formula; space group; system; experiment; functional; remark; result
SrNa4Te2F2; P4/mmm; P = 1 GPa; -; rev-vdW-DF2; doubtful: the gap is so narrow that the bands may be inverted; electron effective mass 0.31 m_e
MnP-type vanadium monosulfide; -; -; -; LDA; -; density of states within about 0.2 eV of the Fermi level 0.953 states/eV per atom
InWO4; P-3m1; -; -; PET-OMat-S (machine-learned potential); -; "shear modulus (Hill average) 13.58 GPa; Young's modulus (Hill average) 35.40 GPa; elastic constant C11 78.54 GPa; elastic constant C12 39.15 GPa; elastic constant C13 14.08 GPa; elastic constant C33 27.73 GPa"
CdAg2SiSe2Te2; Fmm2; (001)-plane biaxial strain: +2%, cell clamped out of plane; -; r2SCAN; -; "energy relative to the unstrained cell 6.790 meV/atom; mean in-plane stress, positive in tension 1.900 GPa"
TaVS4; P2_12_12; -; -; HSE06; -; computed band gap 0.00 eV
orthorhombic magnesium silicon nitride; -; P = 6 GPa; -; r2SCAN; -; volume 10.3 Å³/atom
lithium iron(III) oxide (LiFeO2); I4_1/amd; AFM ↑↓↑↓; -; HSE06; -; magnetic moment 0.00 μB/atom
β-indium monoselenide; P6_3/mmc; -; band gap = 1.34 eV (single crystal, 17 K, optical absorption edge); rev-vdW-DF2; -; computed smallest direct gap 0.225 eV
Ga3Fe2; P-3m1; -; -; PBEsol; -; "density of states within about 0.2 eV of the Fermi level 0.708 states/eV per atom; spin polarisation near the Fermi level -57.91 %; shear modulus (Hill average) 61.15 GPa; Young's modulus (Hill average) 157.3 GPa; elastic constant C11 205.9 GPa; elastic constant C12 108.7 GPa"
Na2Mo2O7; P-1; -; -; PBEsol; doubtful; electron effective mass 4.93 m_e
PtGe6Se3Te4; R3m; -; -; rev-vdW-DF2; -; density of states within about 0.4 eV of the Fermi level 0.299 states/eV per atom
CoIr2Nb; Ama2; -; -; rMS-RPBEl; -; formation energy -0.48 eV/atom
BaSrNi2Rh4In8; P2/m; -; -; PET-OMat-S (machine-learned potential); -; lowest optical phonon at the zone centre (negative if imaginary) 46.55 cm⁻¹
SnGeSe; P4/nmm; -; -; SCAN; -; density of states within about 0.2 eV of the Fermi level 0.303 states/eV per atom
Bi2NiRuTi2; I-42d; -; -; HSE06; -; "computed smallest direct gap 0.855 eV; shear modulus (Hill average) 54.78 GPa; Young's modulus (Hill average) 145.0 GPa; elastic constant C11 220.3 GPa; elastic constant C12 95.07 GPa; elastic constant C13 96.15 GPa"
Au3AgNi2Cr2; Fmmm; same cell size and shape as Cr2Pd2AgAu3; -; r2SCAN+rVV10; -; magnetic moment 1.08 μB/atom
InCuCoSb; P2/m; [010] axis strained uniaxially by -0.8%; -; MACE-MPA-0 (machine-learned potential); -; "energy relative to the unstrained cell 0.236 meV/atom; uniaxial stress, positive in tension -0.537 GPa"
C10H6F2N4; P-1; -; volume = 10.78 Å³/atom (293 K, diffraction); HSE06+D3; -; volume 10.4 Å³/atom
Mo2WCrC2N2; P-3m1; -; -; MACE-MPA-0 (machine-learned potential); -; bulk modulus 415 GPa
NiCuSrP2; F222; atomic ordering with F222 symmetry; -; PET-OMat-S (machine-learned potential); -; volume 16.0 Å³/atom
InTlCl6; C2; -1.2% biaxial strain parallel to (001); -; r2SCAN+D3(BJ); -; "energy relative to the unstrained cell 1.645 meV/atom; mean in-plane stress, positive in tension -0.647 GPa"
WSrF6; C2/m; -; -; PET-MAD-S 1.6 (machine-learned potential); "doubtful: it relaxed to a cell whose proportions differ from the given one's by over 8%; without LO-TO splitting"; highest zone-center phonon 693 cm-1
carbon dioxide (CO2); P4_2/mnm; -; -; SevenNet-l3i5+D3(BJ) (machine-learned potential); -; "elastic constant C11 6.41 GPa; elastic constant C12 8.33 GPa; elastic constant C13 7.16 GPa; elastic constant C33 24.12 GPa; elastic constant C44 6.99 GPa"
NbTiVS6; Cm; [010] axis strained uniaxially by -0.75%; -; rev-vdW-DF2; -; "density of states within about 0.2 eV of the Fermi level 0.561 states/eV per atom; spin polarisation near the Fermi level 2.93 %; largest spin moment on one atom 0.910 μB; energy relative to the unstrained cell 0.542 meV/atom; uniaxial stress, positive in tension -1.118 GPa"